Computed values

ordered In0.625Ga0.375Te (space group C2, #5), -0.8% biaxial strain in the (100) plane | GGA-PBEsol (remark: doubtful: the gap is so narrow that the bands may be crossed or inverted) | calculated band gap: 0.04 eV
half-Heusler HoPtBi | GGA-PBEsol | net moment: 1.25 μB/atom
RuCo2Ni2Si10 (space group I4mm, #107), at 4 GPa | GGA-PBEsol | density of states within about 0.4 eV of the Fermi level: 0.278 states/eV per atom
perovskite potassium trifluorocobaltate(II) | PW91 (remark: not the ground state) | largest spin moment on one atom: 2.525 μB; vs expt.: ordered moment = 3.3 μB (perovskite, for Co)
KLaZr2O6 (space group Pmm2, #25) | MACE-MPA-0 (machine-learned potential) | volume: 14.8 Å³/atom
InGaAlN3 (space group P3m1, #156), +1.5% biaxial strain in the (0001) plane | GGA-PBEsol | hole mass (harmonic mean over directions): 0.487 m_e | energy relative to the unstrained cell: 5.589 meV/atom | mean in-plane stress, positive in tension: 4.801 GPa
CoNiCuAl (space group I-4m2, #119) | GGA-PBE | calculated band gap: 0.00 eV
W3VSi8 (space group P2/m, #10) | GGA-PBEsol | density of states within about 0.4 eV of the Fermi level: 0.245 states/eV per atom
AgCuAs2S2 (space group Pmn21), +1% biaxial strain in the (001) plane, other dimensions held | GGA-PBE | density of states within about 0.4 eV of the Fermi level: 0.099 states/eV per atom | energy relative to the unstrained cell: 1.631 meV/atom | mean in-plane stress, positive in tension: 1.165 GPa
WP (tungsten monophosphide) (space group Fm-3m, #225), at 10 GPa | GGA-PBE | density of states within about 0.2 eV of the Fermi level: 1.033 states/eV per atom | enthalpy relative to the WC type structure: 843.3 meV/atom
Nb2CoCuSn2 (space group P3m1, #156), +3% uniaxial strain along [1-100] | GGA-PBEsol | volume: 16.4 Å³/atom
SiO2 (silicon(IV) oxide) (space group I41/amd, #141) | GGA-PBEsol | calculated band gap: 5.88 eV; vs expt.: SiO2 (quartz, P3121): band gap = 9.0 eV (approximate)
MgAg2SiS4 (space group Pmn21, #31) | r²SCAN+D4 | hole mass (harmonic mean over directions): 1.025 m_e
Mg2Cd3Zn3O8 (space group P3m1, #156), -1.2% uniaxial strain along [0001] | GGA-PBEsol (remark: doubtful: the gap is so narrow that the bands may be inverted) | mean electron mass: 0.13 m_e
CaCdZn10 (space group P6/mmm, #191) | MACE-MPA-0 (machine-learned potential) (remark: without LO-TO splitting) | top optical phonon: 225 cm-1
tetragonal strontium magnesium tungstate, -3.6% biaxial strain in the (001) plane, other dimensions held | GGA-PBE | static permittivity: 17.1
α-titanium(II) oxide (space group C2/m, #12) | DFT-LDA | volume: 10.2 Å³/atom; vs expt.: volume = 10.80 Å³/atom (diffraction)
Sc2Y3AlN6 (space group P2/m, #10) | GGA-PBE (remark: doubtful: the gap is so narrow that the bands may be inverted) | hole mass (harmonic mean over directions): 0.378 m_e
KCd4P3 (space group R-3m, #166), -3% biaxial strain in the (0001) plane | GGA-PBEsol | lowest optical phonon at the zone centre (negative if imaginary): 45.41 cm⁻¹
Ga2Al2SbPAs2 (space group Ama2) | GGA-PBEsol | volume: 23.5 Å³/atom
calcite calcium carbonate | DFT-LDA | lowest optical phonon at the zone centre (negative if imaginary): 85.54 cm⁻¹
Bi2MnAlO6 (space group Amm2, #38) | GGA-PBEsol | volume: 11.7 Å³/atom
ordered Sn0.25Ge0.75 (space group P3m1, #156), -0.8% biaxial strain in the (0001) plane | PBEsol+SOC | density of states within about 0.2 eV of the Fermi level: 0.096 states/eV per atom | energy relative to the unstrained cell: 1.461 meV/atom | mean in-plane stress, positive in tension: -1.129 GPa
WSiC2 (space group Cm, #8), -0.5% uniaxial strain along [100] | r²SCAN | energy relative to the unstrained cell: 0.329 meV/atom | uniaxial stress, positive in tension: -1.732 GPa